DFT results

Cs6B2SO5 (Pm) by PBEsol -> ε(0) 6
cubic GaSbO₄ (F4̄3m) by MS-B86bl -> cell volume per atom 25 Å3/atom
monoclinic Ga₄Al₃N₅As₂ (Cm) by mTASK -> electronic DOS in a window of about ±0.4 eV centered on the Fermi energy 0.047 states/eV per atom
tetragonal Pb₃ZnSe₄ (P4/mmm) by HSE06 -> lowest zone-centre optic mode frequency (negative when imaginary) -122.1 cm^-1
RbAlIn2I6 (R3) by MACE-MPA-0 (machine-learned potential) -> ΔH_f -0.8 eV per atom
rhombohedral Y₂InSe (R3̄m) by r2SCAN -> cell volume per atom 27 Å3/atom
Mg2ZnCd3Se4Te2 (P1) by vdW-DF-cx (remark: doubtful: it includes the strain energy of another functional's geometry) -> mixing energy relative to MgZn₂Se₂Te and MgCd₂Se₂Te in the Cm structure 1.022 meV per atom
trigonal MgCdZnO₃ (P3m1) by LDA (VWN) -> hole effective mass m_h* harmonically averaged over directions 0.529 mₑ
orthorhombic In₂Al₂NSb₃ (Pmm2) by PBEsol -> ΔH_f 0.0 eV per atom
K4HgSb2 (R-3m) by PBEsol -> ΔH_f -0.4 eV per atom
triclinic H₂AlCl₅ (P1) by rVV10 (remark: doubtful) -> hole effective mass m_h* harmonically averaged over directions 4.757 mₑ
orthorhombic PdSb₂ (Pnnm), +2.4% uniaxial strain along [010] by PET-OMAD-S (machine-learned potential) -> cell volume per atom 24 Å3/atom; vs experiment: unstrained PdSb2 (Pa-3): volume 22.45 Å³/atom (diffraction)
Mg3SSe2 (Immm) by r2SCAN -> a-axis lattice constant 3.803 Å, lattice parameter b 5.389 Å, lattice parameter c 11.43 Å, mass per unit volume 3.728 g/cm³, nearest-neighbor distance averaged over all atoms 2.660 Å
cubic PtRu₃ (Pm3̄m), on the lattice of PtCu3 by AM05+SOC -> electronic DOS in a window of about ±0.2 eV centered on the Fermi energy 0.835 states/eV per atom, mean magnitude of the group velocity on the Fermi surface 6.936 10⁵ m/s
orthorhombic NiSn (Cmcm) by SevenNet-l3i5 (machine-learned potential) (remark: without LO-TO splitting) -> top zone-centre optical mode 193 cm^-1
tetragonal BaRh₂GeAs (I4mm), +3% biaxial strain in the (001) plane by MACE-MPA-0 (machine-learned potential) -> cell volume per atom 23 Å3/atom
orthorhombic In₄AuSb₂As₃ (Imm2) by PBEsol -> cell volume per atom 30 Å3/atom
orthorhombic TaRuIrAl (Pmmm) by PBEsol+DMFT -> maximum dynamically screened moment of a d shell in the paramagnetic state 0.024 μB, largest unscreened (instantaneous) d-shell local moment 1.448 μB, mass enhancement m*/m 1.042
trigonal KCdSbCl₆ (P312) by LDA -> mean electronic dielectric constant ε_∞ 3.345, polarization-averaged long-wavelength refractive index 1.829, refractive index difference n_e − n_o -0.191
trigonal ordered Cd₀.₇₅Hg₀.₂₅SnSe (P3m1) by HSE06 (remark: doubtful: this method may have relaxed the cell to another structure than the given one) -> computed bandgap 0.7 eV
tetragonal VF₅ (P4/n), at 1.5 GPa by HSE06+D3 -> cell volume per atom 13 Å3/atom; vs experiment: VF5 (Pnma) at ambient pressure: volume 14.16 Å³/atom (diffraction)
rhombohedral Ba₂PtGa (R3m) by PBEsol -> ΔH_f -0.6 eV per atom
orthorhombic TiVCSi (Pmm2) by r2SCAN -> ΔH_f -0.3 eV per atom
tetragonal Pt₅CdP (P4/mmm) by OFR2 -> ΔH_f -0.4 eV per atom